According to GGA-PBEsol, MgSb2O6 in P42/mnm has a calculated widest DOS gap near the Fermi level E_F of 1.207 eV and a calculated electronic gap between occupied and empty levels of 1.207 eV. As measured, it has a band gap of 4.05 eV (powder, UV-vis diffuse reflectance).

According to vdW-DF, B2 CoFe in Pm-3m has a mean atomic volume of 12.2 Å3/atom. Experiment gives it a volume of 11.66 Å³/atom (diffraction).

At the GGA-PBE level, As7 Fe3 Ni1 Sb1 in Pm, no. 6 shows a mean atomic volume of 16.2 Å3/atom.

According to HSE06 hybrid DFT, the (100) face of InGaAlSb3 (indium gallium aluminum antimonide) in Imm2, no. 44 (film thickness 4.4 Å) has a calculated band gap of 1.52 eV.